Simulation summary

When Y₃GaN₄ (space group R-3m, rhombohedral) is calculated with r2SCAN, the stiffness matrix element C33 is 343.0 GPa, the stiffness matrix element C44 is 83.19 GPa, the isotropic Poisson ratio (VRH) is 0.328, the polycrystalline longitudinal sound velocity is 6.617 km/s, the polycrystalline shear wave velocity is 3.349 km/s and the Θ_D (elastic) is 471.5 K.
We ran PBE on CuAu-ordered InGaP2 (space group P-4m2) and found that its stiffness matrix element C33 is 104.3 GPa and its stiffness matrix element C44 is 49.96 GPa.
When In3P2As (space group I-4m2) is calculated with PBEsol, the stiffness matrix element C33 is 88.61 GPa, the stiffness matrix element C44 is 40.35 GPa, the isotropic Poisson ratio (VRH) is 0.292, the calculated Vickers hardness (empirical relation) is 4.582 GPa, the polycrystalline longitudinal sound velocity is 4.515 km/s and the polycrystalline shear wave velocity is 2.448 km/s.
We ran PBEsol on Al₂NP (space group P-4m2, tetragonal) and found that its stiffness matrix element C33 is 161.0 GPa and its stiffness matrix element C44 is 84.03 GPa.
When wurtzite cadmium(II) telluride (space group P6₃mc, hexagonal) is calculated with PBE+D3(BJ), the stiffness matrix element C33 is 69.25 GPa, the stiffness matrix element C44 is 10.46 GPa, the isotropic Poisson ratio (VRH) is 0.359, the polycrystalline longitudinal sound velocity is 3.135 km/s, the polycrystalline shear wave velocity is 1.469 km/s and the Θ_D (elastic) is 151.5 K. When CdTe (F-43m) is measured, the longitudinal speed of sound is 3.08 km/s. When CdTe (cubic, F-43m) is measured, the Debye temperature is 162 K (300 K). When CdTe (zincblende, F-43m) is measured, the Poisson's ratio is 0.41 and the transverse speed of sound is 1.7 km/s (300 K).
When SnSi7 (space group P-4m2) (on the lattice of GeSi7) is calculated with r2SCAN, the stiffness matrix element C33 is 173.3 GPa, the stiffness matrix element C44 is 73.93 GPa, the isotropic Poisson ratio (VRH) is 0.269, the polycrystalline longitudinal sound velocity is 7.799 km/s, the polycrystalline shear wave velocity is 4.383 km/s and the Θ_D (elastic) is 531.4 K.
We ran r2SCAN on C40 tantalum disilicide (space group P6₄22, hexagonal) and found that its stiffness matrix element C33 is 494.1 GPa and its stiffness matrix element C44 is 149.5 GPa. Measurements on it find a C33 of 476.7 GPa (at room temperature, by resonant ultrasound spectroscopy) and a C44 of 143.7 GPa (295 K, resonant ultrasound spectroscopy).
When HfSSe (space group P3m1) is calculated with PBE+D3(BJ), the stiffness matrix element C33 is 44.50 GPa and the stiffness matrix element C44 is 13.01 GPa.
We ran rev-vdW-DF2 on ε-gallium monotelluride and found that its stiffness matrix element C33 is 29.05 GPa, its stiffness matrix element C44 is 9.66 GPa and its isotropic Poisson ratio (VRH) is 0.242.
When KBiHf₂O₆ (space group P4/mmm, tetragonal) is calculated with r2SCAN, the stiffness matrix element C33 is 383.8 GPa, the stiffness matrix element C44 is 75.87 GPa, the isotropic Poisson ratio (VRH) is 0.279, the polycrystalline longitudinal sound velocity is 5.982 km/s, the polycrystalline shear wave velocity is 3.312 km/s and the Θ_D (elastic) is 459.6 K.
We ran r2SCAN+rVV10 on Cd₂SeS (space group P-4m2, tetragonal) and found that its stiffness matrix element C33 is 68.77 GPa, its stiffness matrix element C44 is 22.55 GPa, its isotropic Poisson ratio (VRH) is 0.380, its polycrystalline longitudinal sound velocity is 3.887 km/s, its polycrystalline shear wave velocity is 1.710 km/s and its Θ_D (elastic) is 192.0 K.
We ran PBE on silicon(IV) selenide (space group I-42d, tetragonal) and found that its stiffness matrix element C33 is 35.48 GPa, its stiffness matrix element C44 is 22.05 GPa, its isotropic Poisson ratio (VRH) is 0.203, its polycrystalline longitudinal sound velocity is 3.203 km/s, its polycrystalline shear wave velocity is 1.956 km/s and its Θ_D (elastic) is 213.1 K.
When In3Al3PAs5 (space group P3m1) is calculated with r2SCAN, the stiffness matrix element C33 is 136.3 GPa, the stiffness matrix element C44 is 31.62 GPa, the isotropic Poisson ratio (VRH) is 0.273, the calculated Vickers hardness (empirical relation) is 5.495 GPa, the polycrystalline longitudinal sound velocity is 5.050 km/s and the polycrystalline shear wave velocity is 2.820 km/s.
We ran PBE on zirconium orthogermanate (space group I-4m2, tetragonal) and found that its stiffness matrix element C33 is 241.7 GPa, its stiffness matrix element C44 is 41.91 GPa, its isotropic Poisson ratio (VRH) is 0.352, its polycrystalline longitudinal sound velocity is 6.959 km/s, its polycrystalline shear wave velocity is 3.322 km/s and its Θ_D (elastic) is 475.1 K.
When MgBe2N2 (space group P-3m1) is calculated with LDA, the stiffness matrix element C33 is 447.8 GPa, the stiffness matrix element C44 is 173.9 GPa, the isotropic Poisson ratio (VRH) is 0.153, the polycrystalline longitudinal sound velocity is 11.94 km/s, the polycrystalline shear wave velocity is 7.640 km/s and the Θ_D (elastic) is 1284 K.
We ran PBE+D4 on beta-anhydrous magnesium chloride (space group P-3m1, trigonal) and found that its stiffness matrix element C33 is 19.60 GPa, its stiffness matrix element C44 is 4.20 GPa and its isotropic Poisson ratio (VRH) is 0.259.
When omega-tungsten diboride is calculated with r2SCAN+rVV10, the stiffness matrix element C33 is 715.0 GPa, the stiffness matrix element C44 is 244.5 GPa, the isotropic Poisson ratio (VRH) is 0.217, the polycrystalline longitudinal sound velocity is 7.249 km/s, the polycrystalline shear wave velocity is 4.357 km/s and the Θ_D (elastic) is 687.4 K.
When ScInAl₂N₄ (space group I-4, tetragonal) is calculated with PBEsol, the stiffness matrix element C33 is 202.3 GPa, the stiffness matrix element C44 is 109.6 GPa, the isotropic Poisson ratio (VRH) is 0.316, the polycrystalline longitudinal sound velocity is 7.637 km/s, the polycrystalline shear wave velocity is 3.959 km/s and the Θ_D (elastic) is 569.3 K.
When WPb₂ (space group P6₄22, hexagonal) is calculated with PBE, the stiffness matrix element C33 is 181.2 GPa, the stiffness matrix element C44 is 32.17 GPa, the isotropic Poisson ratio (VRH) is 0.351, the polycrystalline longitudinal sound velocity is 3.025 km/s, the polycrystalline shear wave velocity is 1.448 km/s and the Θ_D (elastic) is 171.1 K.
We ran PW91 on hexagonal chromium disilicide and found that its stiffness matrix element C33 is 401.5 GPa, its stiffness matrix element C44 is 150.8 GPa, its isotropic Poisson ratio (VRH) is 0.189, its polycrystalline longitudinal sound velocity is 8.919 km/s, its polycrystalline shear wave velocity is 5.523 km/s and its Θ_D (elastic) is 793.0 K. In experiments on it, the C33 is 385.2 GPa (single crystal), the C44 is 149.1 GPa (single crystal), the Poisson's ratio is 0.16 (single crystal) and the Debye temperature is 793 K (single crystal, from elastic constants, from the single-crystal elastic constants of Nakamura).
When InScO₃ (space group R32, rhombohedral) is calculated with PBE, the stiffness matrix element C33 is 225.2 GPa, the stiffness matrix element C44 is 66.27 GPa, the isotropic Poisson ratio (VRH) is 0.319, the polycrystalline longitudinal sound velocity is 6.807 km/s, the polycrystalline shear wave velocity is 3.507 km/s and the Θ_D (elastic) is 501.8 K.
We ran LDA on ReSTe (space group P6₃mc, hexagonal) and found that its stiffness matrix element C33 is 81.90 GPa and its stiffness matrix element C44 is 24.82 GPa.
We ran PBEsol on YIn₄N₅ (space group I4/mmm, tetragonal) and found that its stiffness matrix element C33 is 295.8 GPa, its stiffness matrix element C44 is 119.2 GPa, its isotropic Poisson ratio (VRH) is 0.248, its polycrystalline longitudinal sound velocity is 6.267 km/s, its polycrystalline shear wave velocity is 3.626 km/s and its Θ_D (elastic) is 510.1 K.
We ran r2SCAN on TiAs (space group P63/mmc) (started as P63/mmc) and found that its stiffness matrix element C33 is 217.6 GPa, its stiffness matrix element C44 is 119.6 GPa, its isotropic Poisson ratio (VRH) is 0.239, its polycrystalline longitudinal sound velocity is 6.302 km/s, its polycrystalline shear wave velocity is 3.691 km/s and its Θ_D (elastic) is 471.1 K.
We ran PBEsol on ScInGa2O6 (space group P-3m1) and found that its stiffness matrix element C33 is 276.4 GPa, its stiffness matrix element C44 is 98.37 GPa, its isotropic Poisson ratio (VRH) is 0.315, its polycrystalline longitudinal sound velocity is 7.157 km/s, its polycrystalline shear wave velocity is 3.718 km/s and its Θ_D (elastic) is 552.4 K.
When CuAu-ordered Ga2SbAs (space group P-4m2) is calculated with r2SCAN, the stiffness matrix element C33 is 99.18 GPa, the stiffness matrix element C44 is 45.95 GPa, the isotropic Poisson ratio (VRH) is 0.238, the calculated Vickers hardness (empirical relation) is 5.828 GPa, the polycrystalline longitudinal sound velocity is 4.555 km/s and the polycrystalline shear wave velocity is 2.671 km/s.
When InAlN₂ (space group P3m1, trigonal) is calculated with PBEsol, the stiffness matrix element C33 is 310.2 GPa, the stiffness matrix element C44 is 59.51 GPa, the isotropic Poisson ratio (VRH) is 0.306, the calculated Vickers hardness (empirical relation) is 10.89 GPa, the polycrystalline longitudinal sound velocity is 6.869 km/s and the polycrystalline shear wave velocity is 3.633 km/s.
We ran PBE on matlockite-type SrFCl (space group P4/nmm) and found that its stiffness matrix element C33 is 63.97 GPa, its stiffness matrix element C44 is 23.78 GPa, its isotropic Poisson ratio (VRH) is 0.292, its polycrystalline longitudinal sound velocity is 4.476 km/s, its polycrystalline shear wave velocity is 2.426 km/s and its Θ_D (elastic) is 294.9 K. Experimentally, SrFCl (P4/nmm) has a C33 of 76.8 GPa (ultrasonic and Brillouin scattering) and a C44 of 28.7 GPa (ultrasonic and Brillouin scattering).
We ran r2SCAN on wurtzite magnesium monoxide and found that its stiffness matrix element C33 is 123.5 GPa, its stiffness matrix element C44 is 65.77 GPa, its isotropic Poisson ratio (VRH) is 0.330, its polycrystalline longitudinal sound velocity is 8.111 km/s, its polycrystalline shear wave velocity is 4.086 km/s and its Θ_D (elastic) is 600.4 K. In the lab, MgO (Fm-3m) shows a Poisson's ratio of 0.185 (isotropic average of measured elastic constants) and a Debye temperature of 945 K (300 K, from elastic constants). In the lab, MgO (rock salt, Fm-3m) shows a longitudinal speed of sound of 9.696 km/s (293 K, Hill average of single-crystal constants, resonance) and a transverse speed of sound of 6.049 km/s (300 K, Hill average of single-crystal elastic constants, ultrasonic pulse).
When BiAsSeTe₂ (space group R3m, rhombohedral) is calculated with optB88-vdW, the stiffness matrix element C33 is 32.53 GPa and the stiffness matrix element C44 is 17.28 GPa.
We ran r2SCAN on gold (space group I4/mmm, tetragonal) and found that its stiffness matrix element C33 is 169.7 GPa, its stiffness matrix element C44 is 33.20 GPa, its isotropic Poisson ratio (VRH) is 0.437, its polycrystalline longitudinal sound velocity is 3.140 km/s, its polycrystalline shear wave velocity is 1.049 km/s and its Θ_D (elastic) is 136.1 K. In experiments on Au (Fm-3m), the Poisson's ratio is 0.44 (annealed), the longitudinal speed of sound is 3240 m/s (293 K, hard-drawn) and the transverse speed of sound is 1.2 km/s (polycrystal, 295 K). In experiments on Au (phase not stated), the Debye temperature is 165 K (low temperature limit).
When SnGeSi₆ (space group R3m, rhombohedral) is calculated with r2SCAN, the stiffness matrix element C33 is 177.2 GPa, the stiffness matrix element C44 is 53.80 GPa, the isotropic Poisson ratio (VRH) is 0.218, the calculated Vickers hardness (empirical relation) is 8.878 GPa, the polycrystalline longitudinal sound velocity is 6.925 km/s and the polycrystalline shear wave velocity is 4.161 km/s.